At the BEEF-vdW level, rhombohedral Sn4Ir2Mn (space group No. 166) (same cell size and shape as MnIr2Al4) shows a calculated VBM–CBM gap of 0.00 eV.
According to CAM-B3LYP, monoclinic Mo4ZrHfO16 (space group No. 6) ((001) plane strained biaxially by +1.6%, remaining dimensions unchanged) has a calculated VBM–CBM gap of 8.05 eV.
At the HSE06 hybrid DFT level, hexagonal Ni2Nb3 (space group No. 194) shows a calculated VBM–CBM gap of 0.00 eV.
According to DD-RSH-CAM, triclinic PdO2F2 (space group No. 2) has a calculated VBM–CBM gap of 3.29 eV.
When C40H60N2O6 (P-1) is measured, the optical gap is 1.91 eV (film, optical absorption). At the N12-SX level, triclinic C40H60N2O6 (space group No. 2) (pressurized to 4 GPa) shows a calculated VBM–CBM gap of 1.60 eV.
At the B1WC level, trigonal ZnHg3Mg2S6 (space group No. 156) shows a calculated VBM–CBM gap of 1.50 eV.
At the HSE06 hybrid DFT level, trigonal Sn6Cu4AuCo (space group No. 164) (pressurized to 5 GPa) shows a calculated VBM–CBM gap of 0.00 eV.
At the HSE06 hybrid DFT level, cubic TaYMgSrO6 (space group No. 216) shows a calculated VBM–CBM gap of 4.70 eV.
According to optB88-vdW, rhombohedral NbTiVS6 (space group No. 146) (same cell size and shape as VHfNbS6) has a calculated VBM–CBM gap of 0.00 eV.
According to HSE06 hybrid DFT, cubic Pb2Lu2O7 (space group No. 227) (pressurized to 4 GPa) has a calculated VBM–CBM gap of 2.31 eV.
According to r2SCAN0, monoclinic HfBaAs2O8 (space group No. 12) has a calculated VBM–CBM gap of 7.19 eV.
According to DFT (PBEsol), orthorhombic Au2RbPSe4 (space group No. 23) (ε_biax = +1.5% in the (001) plane) has a calculated VBM–CBM gap of 0.84 eV.
At the HSE06 hybrid DFT level, tetragonal NbGaBa2O6 (space group No. 123) (-2.4% [100] uniaxial strain, lateral dimensions fixed) shows a calculated VBM–CBM gap of 2.07 eV.
According to HISS, orthorhombic Ir4NbMg3 (space group No. 65) has a calculated VBM–CBM gap of 0.00 eV.
According to HSE06 hybrid DFT, tetragonal GaCdAg6 (space group No. 123) has a calculated VBM–CBM gap of 0.00 eV.
Experiment gives unstrained Al4C3 (R-3m) a band gap of 3.0 eV (approximate value). According to DD-RSH-CAM, rhombohedral aluminium carbide (applied [0001]–[11-20] shear of +1.12%) has a calculated VBM–CBM gap of 2.28 eV.
As measured, GaAlO3 (alloy, R-3c) has a band gap of 6.45 eV (film, XPS energy-loss onset). At the HSE06 hybrid DFT level, monoclinic GaAlO3 (space group No. 15) (same cell size and shape as ScGaO3) shows a calculated VBM–CBM gap of 3.53 eV.
According to r2SCAN meta-GGA, tetragonal ordered Si0.125Ge0.875 (space group No. 115) (pressurized to 1.5 GPa) has a calculated VBM–CBM gap of 0.55 eV.
At the M05-2X level, tetragonal AlCrLa2O6 (space group No. 123) (same cell size and shape as Ac2CrAlO6) shows a calculated VBM–CBM gap of 7.68 eV.
According to HSE06 hybrid DFT, Ru3Ga2B2 (space group Cmmm) has a calculated VBM–CBM gap of 0.00 eV.
At the r2SCAN meta-GGA level, orthorhombic Ti4MgCaO10 (space group No. 38) (+1% [001] uniaxial strain, lateral dimensions fixed) shows a calculated VBM–CBM gap of 3.21 eV.
According to r2SCAN0, monoclinic Bi2Sr2O2Se3 (space group No. 12) has a calculated VBM–CBM gap of 2.57 eV.
According to r2SCAN meta-GGA, cubic SnMo3 (space group No. 223) (same cell size and shape as Cr3Sn) has a calculated VBM–CBM gap of 0.00 eV.
According to DFT (PBEsol), SnC (space group P63mc) (+0.8% uniaxial strain along [11-20]) has a calculated VBM–CBM gap of 0.84 eV.
According to HSE06 hybrid DFT, monoclinic Pb6Ge4Se4TeS5 (space group No. 6) has a calculated VBM–CBM gap of 0.78 eV.
At the DD-RSH-CAM level, OsCuC5N6O (space group I4mm) shows a calculated VBM–CBM gap of 5.53 eV.
At the vdW-DF3-opt1 level, orthorhombic Pb2NiBa (space group No. 63) (under uniaxial strain of +1% in the [100] direction) shows a calculated VBM–CBM gap of 0.00 eV.
According to HSE06 hybrid DFT, Ni5CuAl4 (space group P4/mmm) has a calculated VBM–CBM gap of 0.00 eV.
At the DFT (PBEsol) level, monoclinic BiIn2LaSe4 (space group No. 10) (ε_biax = +2.4% in the (010) plane) shows a calculated VBM–CBM gap of 0.00 eV.
According to DFT-LDA, In4Ga3AlAs8 (space group P-4m2) (+3% uniaxial strain along [110], other dimensions held) has a calculated VBM–CBM gap of 0.00 eV.
According to HSE06 hybrid DFT, tetragonal Al2RhFe (space group No. 123) has a calculated VBM–CBM gap of 0.00 eV.
At the DFT-LDA level, Cd6S5Te (space group R3) (at 3 GPa) shows a calculated VBM–CBM gap of 0.96 eV.